| Crystal | Space group | Case | Theory | Result | expt. |
|---|---|---|---|---|---|
| Nb2Ni3Si | P63/mmc | - | DFT-r2SCAN | magnetic moment 0.51 μB/atom | - |
| 1T-ZrS₂ | - | - | DFT-HSE06 | theoretical band gap 1.75 eV | band gap = 1.68 eV (n-type) |
| FeWO4 | Pc | - | r2SCAN+U | volume 12.6 Å³/atom | FeWO4 (P2/c): volume = 11.26 Å³/atom (diffraction) |
| MoP3S2 | P-3m1 | - | r2SCAN+rVV10 | magnetic moment 0.00 μB/atom | - |
| Cu₅Li₂S₅ | No. 156 | spin-unpolarized | DFT-r2SCAN | density 4.34 g/cm³; cohesive energy 3.67 eV/atom; states at Fermi level 0.64 per eV per atom | - |
| PdNiLiSi | No. 216 | - | DFT-r2SCAN | magnetic moment 0.00 μB/atom | - |
| Co₂ZrSi₂ | No. 139 | - | DFT-PBE | formation energy -0.81 eV/atom | - |
| Ba3Sr2Fe3O12 | P1 | - | r2SCAN+U | density 5.53 g/cm³; energy above competing phases 52 meV/atom | - |
| AlTl₃F₆ | No. 12 | - | PBE0 | magnetic moment 0.00 μB/atom | - |
| La8I4Br3 | P-6m2 | - | DFT-r2SCAN | density 6.22 g/cm³; cohesive energy 3.92 eV/atom | - |
| ZrNa₂O₃ | No. 12 | - | DFT-HSE06 | theoretical band gap 6.10 eV | - |
| Mn₂SrH₆ | No. 227 | - | DFT-r2SCAN | volume 8.8 Å³/atom | - |
| Mn₂As₂O₇ | No. 12 | - | r2SCAN+U | shear modulus 43 GPa; Young's modulus 114 GPa | - |
| FeSb | No. 194 | - | DFT-PBEsol | formation energy -0.04 eV/atom | formation enthalpy = -10 kJ/mol (298 K) |
| ThTe₃ | No. 11 | - | vdW-DF-cx | theoretical excess of a free layer's least direct gap over its band gap 0.16 eV; depth of a free layer's highest filled level below the vacuum's 5.60 eV; step in the vacuum level across a free layer 0.00 eV; theoretical excess of a free layer's band gap over the crystal's 0.26 eV; net moment of a free layer 0 μB per nm² | - |
| Fe₅Tl₃O₉ | No. 2 | - | DFT-r2SCAN | formation energy -1.34 eV/atom | - |